Computed values

HfSnSi$_2$O$_8$ (I-4m2, #119) by DFT-PBEsol → V/N 10.7 Å3/atom
intermetallic NaYIr$_5$Ag$_5$ (Cmm2, #35) by DFT-PBE → DOS within ~0.4 eV of E$_F$ 0.627 states/eV per atom
Mg$_2$TiSiO$_6$ (R3, #146), +1.2% uniaxial strain along [11-20] by DFT-PBEsol (remark: doubtful) → conduction-band effective mass 4.26 m₀
MgSnO$_2$ (magnesium tin oxide) (P4mm, #99) by DFT (LDA) → conduction-band effective mass 0.51 m₀
In$_5$AlP$_5$As (P3m1, #156), +2.4% uniaxial strain along [1-100] by PBE+D4 → conduction-band effective mass 0.06 m₀
Pb$_2$NbSnO$_6$ (lead niobium tin oxide) (P4mm, #99) by RPBE → DOS within ~0.2 eV of E$_F$ 0.155 states/eV per atom
L12 Ni$_3$Pt by DFT (LDA) → DOS within ~0.2 eV of E$_F$ 1.762 states/eV per atom, mean magnitude of the group velocity on the Fermi surface 2.407 10⁵ m/s, spin polarization ratio near the Fermi energy -46.94 %, maximum local spin moment 0.531 Bohr magnetons
PbReO3 (P63mc) by DFT-PBEsol → ΔE$_f$ -1.14 eV per atom
ordered In$_{0.75}$Al$_{0.25}$P$_{0.25}$As$_{0.75}$ (R3m, #160), +1.5% biaxial strain in the (0001) plane, other dimensions held by DFT (LDA) → strain energy 5.417 meV/atom, mean in-plane stress σ$_∥$ (positive = tensile) 2.231 GPa
Ca$_4$Ni$_6$SO$_{16}$ (Fmm2, #42) by DFT-r2SCAN → maximum local spin moment 1.860 Bohr magnetons
ordered In$_{0.5}$Al$_{0.5}$As$_{0.5}$P$_{0.5}$ (Pmm2, #25), on the lattice of InGaAsP by MACE-MPA-0 (machine-learned potential) (remark: without LO-TO splitting) → highest-frequency Γ mode without LO–TO splitting 371 cm⁻¹
LiMgAuSn (F-43m) by SCAN → ΔE$_f$ -0.58 eV per atom
intermetallic FeCo$_7$ (P-6m2, #187) by DFT-PBEsol → V/N 10.4 Å3/atom
HfSi$_2$O$_6$ (C2, #5) by MACE-MPA-0+D3(BJ) (machine-learned potential) → V/N 15.4 Å3/atom
ordered Sr$_{0.5}$Ba$_{0.5}$F$_2$ (P4/mmm, #123) by WC (remark: without LO-TO splitting) → highest-frequency Γ mode without LO–TO splitting 346 cm⁻¹
GaB$_5$N$_4$P$_2$ (Amm2, #38) by rev-vdW-DF2 → DOS within ~0.4 eV of E$_F$ 0.157 states/eV per atom
ordered InP$_{0.8}$As$_{0.2}$ (R3m, #160) by GFN1-xTB (tight binding) → V/N 26.9 Å3/atom
ordered Ba$_{0.5}$Sr$_{0.5}$HfO$_3$ (P4/mmm, #123) by DFT-PBE → crystal density 7.787 g/cm3, mean nearest-neighbor separation 2.247 angstrom, unit-cell edge length a 4.166 angstrom, c lattice constant 8.331 angstrom, avg. NN distance at the Hf site (6 neighbors) 2.083 angstrom
Sn (tin) (P6$_3$/mmc, #194) by DFT-PBEsol → V/N 34.6 Å3/atom [measured: Sn (I41/amd): volume = 27.05 Å³/atom (diffraction)]
Ba2TiSnO6 (Fm-3m) by DFT-PBEsol → G$_H$ 103.5 GPa, polycrystalline Young's modulus (Hill) 256.5 GPa, C$_{11}$ 293.0 GPa, C$_{12}$ 99.71 GPa, C$_{44}$ 108.3 GPa
rock-salt YN (Fm-3m) by DFT-PBEsol → unit-cell edge length a 4.855 angstrom, crystal density 5.972 g/cm3, mean nearest-neighbor separation 2.428 angstrom, shortest interatomic distance involving Y 2.428 angstrom [measured: a = 4.877 Å (NaCl type, 296 K), density = 5.87 g/cm³ (cubic)]
intermetallic Co$_2$PdFe (P2$_1$/m, #11), -1.5% biaxial strain in the (001) plane by MACE-MPA-0 (machine-learned potential) → strain energy 1.105 meV/atom, mean in-plane stress σ$_∥$ (positive = tensile) -1.103 GPa
ordered ZnTe$_{0.25}$Se$_{0.75}$ (R3m, #160) by DFT-PBEsol → minimum optical phonon frequency ω$_{min}$ at the Γ point (imaginary modes negative) 37.02 cm⁻¹
CrBSnO$_5$ (P3$_1$21, #152) by PBE+U → unit-cell edge length a 7.220 angstrom, c lattice constant 7.065 angstrom
GeSi3 (P-4m2) by GFN1-xTB (tight binding) → V/N 22.6 Å3/atom
PbAl$_2$SiO$_6$ (P-3m1, #164) by PBE+D3(BJ) → computed band gap E$_g$ 0.00 eV
ordered TiSi$_{0.625}$Ge$_{0.375}$ (Cm, #8) by MACE-MPA-0 (machine-learned potential) → V/N 15.3 Å3/atom
intermetallic HgLi$_3$ (I4/mmm, #139) by DFT-r2SCAN (remark: doubtful) → DOS within ~0.2 eV of E$_F$ 0.395 states/eV per atom
CdHgTe2 (Pmn21) by DFT-HSE06 → computed E$_g$^dir 0.382 eV
ordered Ge$_{1.5}$Si$_{1.5}$N$_4$ (Imm2, #44), +1% biaxial strain in the (001) plane by DFT-PBEsol → strain energy 2.562 meV/atom, mean in-plane stress σ$_∥$ (positive = tensile) 4.600 GPa
Ti$_2$TaNi$_2$PdGe$_3$ (Amm2, #38) by vdW-DF (remark: doubtful: the average over energy may be far from the value at the Fermi level itself, and can even change the other way) → DOS within ~0.2 eV of E$_F$ 0.599 states/eV per atom
sodium titanium molybdenum oxide Na2TiMoO6 (Pmm2) by PET-OMat-S (machine-learned potential) → minimum optical phonon frequency ω$_{min}$ at the Γ point (imaginary modes negative) -155.0 cm⁻¹